Simulation summary

Task: estimate the DFT (PBEsol) result for a sheet of Hf₂SnS₃Se₃ (in-plane ε_xx = ε_yy = +3%).
Answer: hole effective mass m_h* harmonically averaged over directions 0.254 mₑ

Task: estimate the DFT (PBEsol) result for Cu (space group Fm-3m).
Answer: electronic density of states near the Fermi level (within about 0.2 eV) 0.297 states/eV per atom and average electron speed at the Fermi level 10.96 10⁵ m/s

Q: What does DFT-LDA give for a sheet of GeSnS₂Se₂ (+2.4% uniaxial strain along the shortest lattice vector)?
A: The E_vac − E_VBM is 6.35 eV.

Task: estimate the DFT (PBE) result for NaBeAs (space group F4̄3m).
Answer: mean atomic volume 16.7 A^3/atom
In the lab, NaBeAs (P63/mmc) shows a volume of 18.85 Å³/atom (diffraction).

Task: estimate the HSE06 hybrid DFT result for MgSnO₃ (space group R3c) (under an applied pressure of 5 GPa).
Answer: calculated minimum direct band gap 4.500 eV

Q: What does WC give for CaGaGeH (space group P3m1)?
A: The hole effective mass m_h* harmonically averaged over directions is 0.136 mₑ.

Task: estimate the MS2 result for a sheet of SnGeTe4.
Answer: work function φ 5.16 eV

Q: What does PET-OMat-S (machine-learned potential) give for TiAs (space group Fm3̄m) ((001) plane strained biaxially by -1.5%) (remark: without LO-TO splitting)?
A: The highest optical phonon frequency at Γ is 283 cm-1.

Task: estimate the DFT (PBEsol) result for Cu2PbGeO4 (space group P-3m1).
Answer: electronic density of states near the Fermi level (within about 0.2 eV) 0.383 states/eV per atom

Task: estimate the LDA+SOC result for a sheet of LiBiBr₄ (in-plane ε_xx = ε_yy = -0.5%).
Answer: electron effective mass m* 0.46 mₑ

Task: estimate the DFT (PBEsol) result for Ga₂Al₂P₃As (space group Pm) ((100) plane strained biaxially by +1.2%).
Answer: longest Al bond length in the first coordination shell 2.436 Å and strain perpendicular to the (100) plane -0.599 %

Task: estimate the MACE-MPA-0 (machine-learned potential) result for NaLaHf₂O₆ (space group I4̄2m) (remark: without LO-TO splitting).
Answer: highest optical phonon frequency at Γ 781 cm-1